Calculated properties

1. PdCuGaO4 (Imma), neutral Pd vacancy, 28-atom cell: r2SCAN+D3(BJ)-ATM calculated largest energy gap near the Fermi level 0.250 eV, calculated HOMO-LUMO gap 0.250 eV
2. SnAuSb (#156), neutral interstitial Sb, supercell size: 27 atoms, reference: pure elements: AM05 (remark: doubtful: it includes the strain energy of another functional's geometry) energy of formation 0.28 eV
3. Al6N4PSb (#8), neutral Al-site vacancy (site 1 of 6), supercell of 24 atoms: DFT-r2SCAN DOS near EF (about ±0.4 eV) 0.052 states/eV per atom
4. Cu2CdSiSe4 (Pmn21): DFT-HSE06 calculated largest energy gap near the Fermi level 1.576 eV, calculated HOMO-LUMO gap 1.576 eV
5. ScHfCu (I4mm): BLYP (remark: doubtful: it includes the strain energy of another functional's geometry) E_f -0.14 eV/atom
6. ordered Hg0.75Zn0.25Se0.5Te0.5 (#160), (11-20) face, film 8.8 angstroms in thickness: GAM (remark: doubtful: it includes the strain energy of another functional's geometry) surface energy γ 0.02 J/m2
7. TlMoOI4 (#1): r2SCAN+rVV10 (remark: not the ground state) highest spin moment of any atom 0.472 μB
8. YPdAuAg (I-4m2): DFT-HSE06 calculated band-gap energy 0.00 eV
9. ordered Ge3Sn0.5Si1.5C3 (#6): PET-OMat-S+D3(BJ) (machine-learned potential) cell volume per atom 14.0 A^3/atom
10. TaYO4 (#109), (100) face, film 10.4 angstroms in thickness: vdW-DF-cx (remark: doubtful: it includes the strain energy of another functional's geometry) surface energy γ 1.07 J/m2
11. ZnPdSrGe2 (#119): DFT-r2SCAN cell volume per atom 19.8 A^3/atom
12. orthorhombic BeSiN2 (#33): DD-RSH-CAM calculated largest energy gap near the Fermi level 7.630 eV, calculated HOMO-LUMO gap 7.630 eV
13. NiPtPd2S8 (#12): rev-vdW-DF2 DOS near EF (about ±0.4 eV) 0.216 states/eV per atom, mixing energy relative to Pt3NiS8 and Pd3NiS8 in the R-3m structure -0.239 meV atom⁻¹
14. PdNaO6I (#149), (11-20) face, film 7.7 angstroms in thickness: DFT-PBEsol E_vac − E_CBM 6.37 eV
15. SnZnTl2Se4 (#121), Bi-for-Zn substitution, 1 out of 4: PET-OMat-S (machine-learned potential) ΔE_sub 1.29 eV
16. Sc4BBi2 (#139), (001) face, film 22.4 angstroms in thickness: DFT (LDA) (remark: doubtful: it includes the strain energy of another functional's geometry) surface energy γ 0.67 J/m2
17. La3RhPt2In3 (P-62m), (10-10) surface, 6.6 Å film: DFT-r2SCAN WF 2.70 eV
18. orthorhombic perovskite CrScO3: DFT-PBEsol (remark: not the ground state) highest spin moment of any atom 2.430 μB [expt.: ordered moment 2.7 μB (for Cr, 1.5 K, neutron powder diffraction)]
19. Ca3MgS3O (Amm2): DFT-PBEsol K0 60 GPa
20. ordered Sc0.4In0.6N (#160): DFT-PBEsol elastic constant C13 88.74 GPa, elastic constant C33 230.2 GPa, elastic constant C44 37.23 GPa, polycrystalline Poisson's ratio ν (Hill average) 0.349, longitudinal sound velocity vl (polycrystalline) 6.026 km/s, polycrystalline transverse sound velocity 2.903 km/s
21. NiRh2MgN (#123), Ga-for-Ni substitution, 1 out of 6: DFT-PBEsol DOS near EF (about ±0.4 eV) 0.554 states/eV per atom
22. GdCuCd (P-62m), (10-10) surface, 6.4 Å film: DFT-r2SCAN WF 3.21 eV
23. Bi2SnAu2 (#2), Cd-for-Au substitution (7-fold site), 1 out of 12: DFT-PBEsol length of lattice vector a 4.115 angstrom, lattice constant b 5.934 angstrom, cell parameter along the c axis 10.57 angstrom, average distance from the dopant site to its 7 nearest neighbors 3.065 angstrom, ΔV_atom/V_atom -1.213 %
24. Pd2Au2Al (I4/mmm), In substituting for Al, 1 in 5: r2SCAN+D3(BJ) DOS near EF (about ±0.4 eV) 0.289 states/eV per atom